First-principles data

## gallium phosphide
DFT-r2SCAN results
maximum phonon frequency at Γ with the non-analytical term correction: 397 cm⁻¹
LO(Γ) frequency: 397 cm⁻¹
experimental value: zone-centre LO phonon 403 cm⁻¹ (zincblende, Raman)

## lithium gadolinium fluoride in I41/a
PBE+D3 results
static ε_r: 8.8

## orthorhombic chromium monoboride
r2SCAN+rVV10 results
remark: in its own antiferromagnetic order
magnetization M: 0.00 Bohr magnetons per atom

## RbCu2VS4 in Ama2, on the r2SCAN structure
G0W0 from PBE results
calculated band gap E_g: 2.12 eV
experimental value: band gap 1.45 eV (optical measurement)

## Al2Ca3O12Si3 in Ia-3d
B3LYP results
calculated band gap E_g: 7.28 eV

## chalcopyrite silver indium sulfide
HSEsol results
formation energy: -0.55 eV per atom

## cesium triborate in P212121
optB86b-vdW results
volume per atom: 13.4 Å³ per atom
experimental value: volume 13.35 Å³/atom (diffraction)

## orthorhombic barium orthosilicate
revPBE+D3 results
formation energy: -3.02 eV per atom
experimental value: formation enthalpy -2287.8 kJ/mol, or -3.3874 eV/atom (298 K)

## Cs2HgSn3Se8 in P212121
PBE0 results
calculated minimum direct band gap: 2.85 eV
experimental value: band gap 1.96 eV (orthorhombic)

## hübnerite (manganese tungstate)
r2SCAN+D4 results
calculated minimum direct band gap: 1.94 eV

## Au2K2S4Sn in P-1
DFT-r2SCAN results
volume per atom: 27.6 Å³ per atom
experimental value: volume 26.85 Å³/atom (diffraction)

## CdI2-type germanium diiodide in P-3m1, at the r2SCAN+rVV10 geometry
G0W0 from r2SCAN results
calculated minimum direct band gap: 2.91 eV
experimental value: band gap 2.59 eV (optical measurement)

## AlBeHO5Si in P21/c
r2SCAN+D3 results
bulk modulus B: 159 GPa
experimental value: bulk modulus 159 GPa (euclase, single crystal, isothermal, pressure derivative assumed 4, static compression)

## TlAsSe2 in P21/c
DFT-HSE06 results
remark: it relaxed far from the starting structure
calculated band gap E_g: 1.80 eV

## cyanospinel potassium tetracyanomercurate
DFT-r2SCAN results
a-axis lattice constant: 12.821 angstrom
experimental value: a = 12.79 Å (H1_1 (spinel type), diffraction)

## manganese phosphorus trisulfide in C2/m
r2SCAN+D3 results
remark: D3 may have made this false
spin moment at the Mn site: 4.33 μB
experimental value: ordered moment 4.43 μB (monoclinic layered, antiferromagnetic, for Mn, neutron powder diffraction)

## demicheleite-(Cl) (bismuth sulfochloride) in Pnma, at the r2SCAN+rVV10 geometry
DD-RSH-CAM with spin-orbit coupling results
calculated band gap E_g: 2.22 eV
experimental value: band gap 1.89 eV (experimental value quoted from Springer Materials)

## palladium iodate in Pbca
HSEsol results
volume per atom: 14.4 Å³ per atom
experimental value: volume 14.76 Å³/atom (293 K, diffraction)

## rock-salt europium telluride
PBE0 results
formation energy: -1.96 eV per atom
experimental value: formation enthalpy -389.9 kJ/mol

## cubic STO
DFT-PBEsol results
elastic stiffness coefficient c33: 350 GPa
elastic stiffness coefficient c44: 114 GPa
elastic stiffness coefficient c66: 114 GPa
experimental value: C44 121.5 GPa (cubic, single crystal, 298 K, adiabatic)

## chromium(II) chloride in Pnnm
PBE0 results
formation energy: -1.48 eV per atom
experimental value: formation enthalpy -94.5 kcal/mol (orthorhombic, 298 K)

## orthorhombic lithium thioindate
PBE+D3 results
formation energy: -0.98 eV per atom

## Bi3(TeO6)(BO3) in P63
HSEsol results
a-axis lattice constant: 8.720 angstrom
c: 5.826 angstrom
experimental value: a = 8.751, c = 5.898 Å (293 K, diffraction)

## sillenite-type Bi12O20Ti
LAK results
elastic stiffness coefficient c33: 116 GPa
elastic stiffness coefficient c44: 21.8 GPa
elastic stiffness coefficient c66: 21.8 GPa
experimental value: C44 24 GPa (295 K)

## Ba3P3O10Cl in Pca21
DFT-PBEsol results
formation energy: -2.78 eV per atom

## CsSc(SeO3)2 in Pnma, on the r2SCAN structure
G0W0 and the Bethe-Salpeter equation, for the lowest exciton, which may be dark or indirect results
calculated optical gap: 5.88 eV
experimental value: optical gap 5.2 eV (298 K, UV-vis diffuse reflectance)

## vanadium(III) chloride in R-3
LAK results
formation energy: -1.76 eV per atom
experimental value: formation enthalpy -580.7 kJ/mol (298 K)

## CsCl-type OsTi
DFT (LDA) results
formation energy: -0.71 eV per atom

## antifluorite diberyllium boride
BEEF-vdW results
volume per atom: 7.9 Å³ per atom
experimental value: volume 8.49 Å³/atom (diffraction)

## hcp Co in P63/mmc
DFT-r2SCAN results
volume per atom: 10.6 Å³ per atom
experimental value: volume 11.07 Å³/atom (diffraction)

## corundum-type titanium(III) oxide
r2SCAN+D3 results
shear modulus of a randomly oriented polycrystal: 97.8 GPa
isotropic Young's modulus: 258 GPa
Poisson coefficient ν in the isotropic approximation: 0.319
elastic stiffness coefficient c11: 364 GPa
elastic stiffness coefficient c12: 165 GPa
elastic stiffness coefficient c13: 188 GPa
experimental value: shear modulus 94.51 GPa (α-Al2O3 type, 296 K, Hill average of single-crystal constants, ultrasonic pulse), Poisson's ratio 0.302 (α-Al2O3 type, 296 K, Hill average of single-crystal constants, ultrasonic pulse)

## aluminium oxychloride in Pmmn
SCAN results
volume per atom: 15.1 Å³ per atom
experimental value: volume 16.71 Å³/atom (diffraction)